formula & space group & case & measured & method & calculated E_gap [eV] \\
\hline
zinc-blende GaP & F-43m & - & band gap 2.26 eV (300 K) & PBE0@PBE & 2.91 \\
monoclinic TiTaSi4 & Pm & - & - & LDA & 0.00 \\
rhombohedral Ta2NbW2C5 & R-3m & (0001) biaxial strain, ε = +3% & - & SCAN & 0.00 \\
trigonal HfSnS4 & P-3m1 & at 1 GPa & - & GGA-PBEsol & 0.67 \\